Simulation summary

HSE06@PBE gives the (110) ordered Cs0.5Rb0.5Cl surface (P4/mmm, no. 123) (10.1 Å film) a theoretical band gap of 5.82 eV. PBE predicts that the (100) Au3CuSn4 surface (C2/m, no. 12) (5.5 Å film) has a density of states within about 0.2 eV of the Fermi energy of 0.469 states/eV per atom. PBE gives NiPtV (Pmmm, no. 47) (remark: doubtful: it includes the strain energy of another functional's geometry) a formation energy of -0.41 eV atom⁻¹. r2SCAN predicts that a substitutional selenium impurity at the sulfur site (Se_S) in ordered Ta0.5Nb0.5S4 (P422, no. 89) (6.25% Se) has a unit-cell parameter a of 5.557 angstrom, a c-axis lattice parameter of 6.171 angstrom, a mean shortest interatomic distance from the doping site of 2.305 angstrom and a change in cell volume per atom of 1.076 %. Experiment gives Ge (P43212) a volume of 20.45 Å³/atom (diffraction). r2SCAN gives Ge (P4_32_12, no. 96) a volume of 20.9 Å^3/atom. When O2Sn (rutile, P42/mnm) is measured, the band gap is 3.7 eV. HSE06 gives O2Sn (P6_222, no. 180) a theoretical band gap of 3.67 eV. rev-vdW-DF2 gives the (001) Ge2Mo surface (Pnma, no. 62) (12.8 Å film) a density of states within about 0.2 eV of the Fermi energy of 0.376 states/eV per atom. HSEsol predicts that AlGaNP (R3m, no. 160) has a theoretical band gap of 0.00 eV. PBEsol predicts that the (0001) beta-Ge3N4 surface (6.2 Å film) has an electron affinity (EA) of 5.05 eV. LDA predicts that a substitutional tin impurity at the indium site (Sn_In) in InS (P6_3/mmc, no. 194) (1 in 16) (remark: doubtful: it includes the strain energy of another functional's geometry) has a substitution energy of 1.36 eV. HSE06 gives the (11-20) AlGaPSb surface (P3m1, no. 156) (12.3 Å film) an electron affinity (EA) of 3.71 eV. PBEsol predicts that IrPtSi2 (Pmc21) (remark: without LO-TO splitting) has a highest Γ-point phonon frequency of 446 cm-1. PBEsol gives a substitutional nitrogen impurity at the sulfur site (N_S) in Cu2S2Sr (I4/mmm, no. 139) (1 in 10) a theoretical widest DOS gap near the Fermi level E_F of 0.615 eV and a theoretical gap between the highest occupied and lowest unoccupied levels of 0.000 eV. PBEsol gives a neutral vacant indium site (Va_In) (next to 6 Te) in GaIn2SeTe2 (P3m1, no. 156) (24-atom cell) a density of states within about 0.4 eV of the Fermi energy of 0.380 states/eV per atom. PBE gives the (10-10) Mg6S3SeTe2 surface (P31m, no. 157) (19.2 Å film) a mean nearest-neighbor separation of 2.511 angstrom, a distance between the top and bottom atomic planes of the slab of 18.12 angstrom and a closest atom–atom distance of 2.373 angstrom. HSE06 predicts that Ba2ZnWO6 (Fm-3m) has a theoretical widest DOS gap near the Fermi level E_F of 4.457 eV and a theoretical gap between the highest occupied and lowest unoccupied levels of 4.457 eV.